Calculated properties

DFT-PBEsol gives monoclinic LaNbO8TaY (P2) ((001)-plane biaxial strain: -0.75%) a hole eff. mass (directional harmonic avg.) of 1.892 m_e, a strain energy per atom of 1.304 meV/atom and a mean biaxial stress (tension positive) of -1.905 GPa. PET-OMat-S+D3(BJ) (machine-learned potential) gives rhombohedral S3Sb2 (R-3m) an elastic stiffness coefficient c44 of 20.98 GPa. HSE06@PBE predicts that a sheet of As4S3Se3 has a computed smallest direct gap of 1.514 eV. PET-OMat-S (machine-learned potential) gives orthorhombic ordered Ge0.25Sn0.75O2 (Cmmm) a mean atomic volume of 11.9 Å3/atom. DFT-PBEsol gives monoclinic LaO6Y3 (Cm) (-0.8% [001] uniaxial strain) a unit-cell parameter a of 13.33 angstrom, a b of 3.694 angstrom, a unit-cell parameter c of 6.443 angstrom, a mass per unit volume of 5.984 g/cm3, an average nearest-neighbor distance of 2.248 angstrom and a shortest La–neighbor distance in the first coordination shell of 2.310 angstrom. DFT-PBE predicts that trigonal CrHf3Mo2N6 (P3m1) (remark: not the ground state) has a density of electronic states g(E) within roughly 0.4 eV on either side of the Fermi level of 0.410 states/eV per atom, a spin polarization ratio near the Fermi energy of 5.05 % and a largest atomic spin magnetic moment of 1.990 Bohr magnetons. DFT-PBE gives rock-salt HfN (Fm-3m) (remark: without LO-TO splitting) a top zone-centre optical mode of 487 cm-1. Stillinger-Weber (force field) gives tetragonal ordered CdSe0.25Te0.75 (P-4m2) a G_Hill of 21.96 GPa, an E_Hill of 56.66 GPa, an elastic stiffness coefficient c11 of 76.20 GPa, an elastic stiffness coefficient c12 of 25.15 GPa, an elastic stiffness coefficient c13 of 33.65 GPa and an elastic stiffness coefficient c33 of 68.30 GPa. DFT-PBEsol gives CdHgTe2 (P-6m2) (started as P-6m2) (remark: doubtful) a density of electronic states g(E) within roughly 0.2 eV on either side of the Fermi level of 0.243 states/eV per atom. DFT-PBE predicts that tetragonal Hf4NiSi (P4/mcc) has a magnetic moment per atom of 0.00 μ_B/atom. DFT-PBEsol gives tetragonal Cd2Co3N2Ni3 (P-4m2) a magnetic moment per atom of 0.37 μ_B/atom. DFT-PBE predicts that hexagonal CNi6Sn2 (P-62m) has a mean atomic volume of 12.6 Å3/atom. DFT-PBE gives delafossite CuAlO2 (R-3m) a mean atomic volume of 10.3 Å3/atom. As measured, it has a volume of 10.04 Å³/atom (diffraction). GW (G₀W₀@PBE) gives zinc-blende SiGe (F-43m) a computed smallest direct gap of 2.139 eV. rigid-ion Morse (force field) predicts that CrFeO3 (R3c) (+2% biaxial strain in the (0001) plane, other dimensions held) has a strain energy per atom of 12.77 meV/atom and a mean biaxial stress (tension positive) of 10.16 GPa. DFT-PBEsol gives tetragonal Cd7Ge (P4/mmm) a mean atomic volume of 20.9 Å3/atom. LAK gives hexagonal AuMg3 (P63/mmc) (constrained to the Mg3Ir lattice) (remark: doubtful) a density of electronic states g(E) within roughly 0.2 eV on either side of the Fermi level of 0.269 states/eV per atom. DFT-PBE predicts that tetragonal LaN2Y (P4/mmm) has a mean atomic volume of 16.8 Å3/atom. DFT (r2SCAN) predicts that orthorhombic ordered Ta0.5Nb0.5 (Cmmm) has a mean atomic volume of 18.1 Å3/atom. rSCAN gives ZrTiMoN3 (P3m1) (remark: doubtful: it includes the strain energy of another functional's geometry) a heat of formation of -1.36 eV atom⁻¹. r²SCAN+D3(BJ) gives monoclinic NbPtTe4 (P2/m) a density of electronic states g(E) within roughly 0.2 eV on either side of the Fermi level of 0.619 states/eV per atom. vdW-DF-cx gives trigonal AlGa2In3N6 (P31m) a m_e* of 0.10 m_e. hybrid DFT (HSE06) gives trigonal P2PbSi (P3m1) a computed band gap of 0.73 eV. DFT-PBEsol predicts that rhombohedral ordered ZnS0.8Se0.2 (R3m) (+0.5% [1-100] uniaxial strain) has a unit-cell parameter c of 46.94 angstrom, a mass per unit volume of 4.460 g/cm3, an average nearest-neighbor distance of 2.331 angstrom, a shortest Zn–neighbor distance in the first coordination shell of 2.316 angstrom, a distance from Zn to its farthest first-shell neighbor of 2.438 angstrom and an average Poisson strain of -0.114 %.